Simulation summary

In experiments on LaAlO3 (Pm-3m), the volume is 11.11 Å³/atom (diffraction). At the r²SCAN level, cubic perovskite lanthanum aluminate shows a volume per atom of 10.8 A^3/atom. At the MS-B86bl level, CrRh5 (space group P4/mmm, No. 123) (+2.4% axial strain in the [100] direction) shows a volume per atom of 13.5 A^3/atom. According to rev-vdW-DF2, SnTe8TiZr2 (space group C2/m, No. 12) (+3% (001) biaxial strain, out-of-plane dimension fixed) (remark: doubtful) has a strain energy of 12.57 meV per atom. At the optB86b-vdW level, Ag4Li (space group Immm, No. 71) (remark: doubtful: it includes the strain energy of another functional's geometry) shows a ΔH_f of -0.09 eV per atom. At the GW (G₀W₀@HSE06) level, MgPbSnTe3 (space group Imm2, No. 44) (+2% biaxial strain parallel to (100)) shows a calculated E_g of 0.47 eV. According to RS-DDH, CH8N4O4Te (space group P-1) has a calculated E_g of 6.10 eV. At the r²SCAN level, In2Sn7 (space group P-31m, No. 162) (+1% biaxial strain parallel to (0001)) shows an electronic DOS in a window of about ±0.2 eV centered on the Fermi energy of 0.432 states/eV per atom and a mean biaxial stress (tension positive) of 0.912 GPa. According to PET-MAD-S 1.6+D3(BJ) (machine-learned potential), In7GaSb8 (space group P-4m2) (-1.6% uniaxial strain along [110]) has a volume per atom of 33.5 A^3/atom. According to MACE-MPA-0+D3(BJ) (machine-learned potential), CuGe2O5 (space group P-1, No. 2) has an incompressibility of 143 GPa. At the HSE06 level, AgAlCd2S4 (space group I-42m, No. 121) shows a calculated lowest direct bandgap of 2.540 eV, a G_Hill of 20.26 GPa, a VRH Young's modulus of 54.84 GPa, an elastic constant C11 of 80.13 GPa, an elastic constant C12 of 54.02 GPa and an elastic constant C13 of 54.41 GPa. At the PBEsol level, Al3AsInP2Sb (space group Cm, No. 8) shows a calculated E_g of 0.84 eV. At the MACE-MPA-0 (machine-learned potential) level, MnBeSeTe (space group P3m1) shows a volume per atom of 24.1 A^3/atom. At the LDA level, C9H7N3OSe (space group P-1, No. 2) (remark: doubtful) shows a hole effective mass (harmonic mean over directions) of 4.766 m0. At the LDA level, Al2Au5Ca2 (space group P4/mmm, No. 123) shows a calculated E_g of 0.00 eV. At the HSE06 level, AlB5N4P2 (space group R3, No. 146) shows a calculated lowest direct bandgap of 3.636 eV and a median of the energy distribution of optical transitions of 8.229 eV. According to rev-vdW-DF2, ordered WTe0.25S1.75 (space group R3m, No. 160) has an average electron effective mass of 0.57 m0. At the MGGAC level, Ga5IrNb (space group P4/mmm, No. 123) (pressure: 15 GPa) shows an electronic DOS in a window of about ±0.2 eV centered on the Fermi energy of 0.405 states/eV per atom. According to PBEsol, Ag2SmZn (space group C2/c, No. 15) has a net magnetic moment μ of 1.48 μB per atom. In the lab, unstrained NO2SrTa (perovskite, I4/mcm) shows an optical gap of 2.1 eV (powder, 298 K, diffuse reflectance onset). According to GW (G₀W₀@PBEsol), NO2SrTa (space group Ima2, No. 46) (-4.5% biaxial strain parallel to (001)) has a calculated E_g of 1.80 eV. According to r²SCAN, CoGaNiRu (space group F-43m, No. 216) has a net magnetic moment μ of 0.70 μB per atom. As measured, unstrained CuGaS2 (chalcopyrite, I-42d) has a band gap of 2.4 eV (300 K). At the HSE06 level, chalcopyrite copper gallium sulfide (-3% axial strain along [110] at fixed cross-section) shows a calculated lowest direct bandgap of 2.334 eV and a uniaxial stress (+ tensile, − compressive) of -4.380 GPa. At the HSE06 level, 3R-CuO2Y (+2% biaxial strain parallel to (0001)) shows an ε_⊥ (normal to the (0001) plane) of -1.194 %. According to r²SCAN, Hf2CAs (space group P63/mmc) (on the lattice of Hf2CSb) has a calculated E_g of 0.00 eV. At the r²SCAN level, α-tellurium dioxide (space group P41212, No. 92) (+3% (001) biaxial strain, out-of-plane dimension fixed) shows an average electron effective mass of 0.94 m0.